Simulation summary

Within hybrid DFT (HSE06), CdHfO3 in R3c is found to have a computed VBM–CBM gap of 4.0 eV.

Within HSE06+D3, BSe (boron monoselenide) in C2/m is found to have a computed VBM–CBM gap of 2.9 eV.

Li5Ge2 in R-3m was studied in r²SCAN+rVV10, where its computed VBM–CBM gap equals 0.0 eV.

Within hybrid DFT (HSE06), Ga4SbAsP2 in I-4 is found to have a computed VBM–CBM gap of 1.5 eV.

Cd9(OH)2I2Cl4F10 in P-3m1 was studied in HSE06+D3, where its computed VBM–CBM gap equals 2.1 eV.

Within r²SCANh, AgCaN in I4/mmm is found to have a computed VBM–CBM gap of 0.7 eV.

Within hybrid DFT (HSE06), double perovskite tricalcium tungstate is found to have a computed VBM–CBM gap of 4.7 eV. In the lab, it shows a band gap of 3.6 eV (powder, diffuse reflectance).

Within DFT (r2SCAN), Zr2In2CdS8 in Imm2 is found to have a computed VBM–CBM gap of 1.6 eV.

Al2GaAgP2S2 in Pmc21 was studied in hybrid DFT (HSE06), where its computed VBM–CBM gap equals 2.7 eV.

Within hybrid DFT (HSE06), NbS2 (niobium(IV) sulfide) in Ama2 is found to have a computed VBM–CBM gap of 0.3 eV. Measurements on NbS2 (P63/mmc) find a band gap of 0 eV (a metal, no gap).

Within evGW0, Li3NaO2 in P4/nmm is found to have a computed VBM–CBM gap of 7.8 eV.

Sn2Al2GaInZn2N8 in Pc was studied in hybrid DFT (HSE06), where its computed VBM–CBM gap equals 2.4 eV.

chalcopyrite AlInAs2 in I-42d was studied in an optimally tuned hybrid with spin-orbit coupling, where its computed VBM–CBM gap equals 1.6 eV.

BeMn16Ca7As16 in Pm was studied in hybrid DFT (HSE06), where its computed VBM–CBM gap equals 0.9 eV.

La2TaO4(PO4) in P21 was studied in hybrid DFT (HSE06), where its computed VBM–CBM gap equals 6.4 eV.

Mn31ScSi8B12 in Pm was studied in DFT (r2SCAN), where its computed VBM–CBM gap equals 0.0 eV.

ZnO (zinc monoxide) in Cmmm was studied in DFT (r2SCAN), where its computed VBM–CBM gap equals 0.9 eV. Measurements on ZnO (wurtzite, P63mc) find a band gap of 3.2 eV.

CdCoS2 in I-42d was studied in hybrid DFT (HSE06), where its computed VBM–CBM gap equals 3.0 eV.

monoclinic disilver carbonate was studied in DFT (r2SCAN), where its computed VBM–CBM gap equals 0.8 eV. Measurements on it find an optical gap of 2.36 eV (from a Tauc plot for an indirect gap, at an unstated temperature, by diffuse reflectance, on a powder).

Within hybrid DFT (HSE06), InCuBa2O3Te in P4/nmm is found to have a computed VBM–CBM gap of 0.7 eV.

Na6(BO4)(BO3) in P21 was studied in hybrid DFT (HSE06), where its computed VBM–CBM gap equals 5.0 eV.

RbInTe2 in I4/mcm was studied in hybrid DFT (HSE06), where its computed VBM–CBM gap equals 1.9 eV.

Os3As4S2 in P21/c was studied in hybrid DFT (HSE06), where its computed VBM–CBM gap equals 0.0 eV.

MgScInS4 in P2/c was studied in hybrid DFT (HSE06), where its computed VBM–CBM gap equals 2.6 eV.

Zn3K2O4 in C2/c was studied in hybrid DFT (HSE06), where its computed VBM–CBM gap equals 3.1 eV.

CdMgS2 in Pna21 was studied in hybrid DFT (HSE06), where its computed VBM–CBM gap equals 3.3 eV.

Within hybrid DFT (HSE06), RhBiO3 in R-3 is found to have a computed VBM–CBM gap of 2.6 eV. Experimentally, RhBiO3 (Pnma) has a band gap of 1.3 eV (powder, diffuse reflectance).

Within hybrid DFT (HSE06), Si (elemental silicon) in C2/m is found to have a computed VBM–CBM gap of 0.5 eV. In experiments on Si (phase not stated), the band gap is 1.12 eV (indirect, intrinsic).

2H-molybdenum(IV) selenide was studied in hybrid DFT (HSE06), where its computed VBM–CBM gap equals 1.6 eV. In the lab, it shows a band gap of 1.2 eV (single crystal, optical absorption).

HgGaF5 in C2/c was studied in r²SCAN+rVV10, where its computed VBM–CBM gap equals 3.0 eV.

Within hybrid DFT (HSE06), BaSi3O7 in P21 is found to have a computed VBM–CBM gap of 6.7 eV.

Be2ZnN2 in P-3m1 was studied in hybrid DFT (HSE06), where its computed VBM–CBM gap equals 4.7 eV.